With r²SCAN+SOC, we obtain for a neutral Mg<sub>Al</sub> center in Mg-Au-Ag-Al compound Mg<sub>2</sub>Au<sub>4</sub>AgAl (space group R-3m) (periodic cell with 32 atoms) a DOS within ~0.4 eV of E<sub>F</sub> of 0.247 states/eV per atom.
Calculations on a Mo<sub>Ti</sub> center (6-fold site) in Ti-Ni compound Ti<sub>2</sub>Ni (space group Fd-3m) (1 out of 16) with r²SCAN yield a ΔE<sub>sub</sub> of 0.7 eV.
With HISS, we obtain for a (010) slab of CdSiN<sub>2</sub> (space group Pna2<sub>1</sub>) (16.7 Å thick film) (remark: doubtful: it includes the strain energy of another functional's geometry) a specific surface energy of 2.0 J/m^2.
Calculations on a neutral Ag interstitial in KAgHfF6 (space group P312) (27-atom cell) with r²SCAN yield a maximum change in position of a host atom of 0.885 Å.
With r²SCAN-L, we obtain for a neutral Te<sub>Pt</sub> center (next to 2 Ag and 4 Te) in platinum silver telluride Pt<sub>2</sub>AgTe<sub>3</sub> (space group P-3m1) (periodic cell with 36 atoms) a DOS within ~0.4 eV of E<sub>F</sub> of 0.270 states/eV per atom.
With GGA-PBEsol, we obtain for a F<sub>P</sub> center (5-fold site) in molybdenum diphosphide (MoP<sub>2</sub>) (space group Cmc2<sub>1</sub>) (1 out of 24) a ΔE<sub>sub</sub> of 1.2 eV.
Calculations on a (100) slab of Ba-Sn-Bi compound Ba<sub>2</sub>SnBi<sub>2</sub> (space group P4/mbm) (21.0 Å thick film) with PET-OMAD-S (machine-learned potential) (remark: doubtful: the cells may differ in a second way, such as a distortion that only some of them made, so their differences needn't come from the stated change) yield a specific surface energy of 0.3 J/m^2.
With MACE-MPA-0 (machine-learned potential), we obtain for LaBaNO (space group R3m) a wavenumber of the lowest-lying optical phonon at the Brillouin zone centre (negative if imaginary) of 54.02 1/cm.
Calculations on the (100) surface of Ba3Pb5 (space group Cmcm) (11.1 Å film) with r²SCAN+SOC yield a DOS within ~0.2 eV of E<sub>F</sub> of 0.621 states/eV per atom.
Calculations on a 2D slab of α-tin(II) selenide (space group Pnma) (3L) with HSE yield a computed bandgap of 1.3 eV. Experimentally, SnSe (alpha phase, Pnma) has a band gap of 1.4 eV (few layers, film, 6 layers, 4.2 K, scanning tunneling spectroscopy).
Calculations on Bi substituting for Te in Cu2HgGeS3Te (space group Cm) (1 in 4) with GGA-PBEsol yield a computed gap between the highest occupied and lowest unoccupied levels of 0.000 eV.
Calculations on the lanthanum tin oxide La<sub>10</sub>Sn<sub>4</sub>O<sub>3</sub> (space group I4/mmm) with r²SCAN yield a DOS within ~0.4 eV of E<sub>F</sub> of 0.844 states/eV per atom.
With r²SCAN, we obtain for a Nb<sub>Ta</sub> center in tantalum vanadium carbide Ta<sub>2</sub>V<sub>2</sub>C<sub>3</sub> (space group P-1) (1 out of 10) an a of 3.066 Å, a unit-cell parameter b of 5.202 Å, a c of 5.380 Å, an average distance from the impurity site to the 5 nearest atoms of 2.208 Å and a relative change in mean atomic volume of 0.105 %.
Calculations on SrPdAuAsBi (space group P4/nmm) with GGA-PBEsol yield a V/N of 23 Å^3/atom.
Calculations on a (110) slab of scandium nickel silicide Sc<sub>2</sub>Ni<sub>6</sub>Si (space group C2/m) (8.6 Å thick film) with GGA-PBEsol yield a DOS within ~0.2 eV of E<sub>F</sub> of 0.708 states/eV per atom.
With HSEsol+SOC, we obtain for the Ta-Mo compound Ta<sub>2</sub>Mo<sub>5</sub> (space group R-3m) a computed bandgap of 0.0 eV.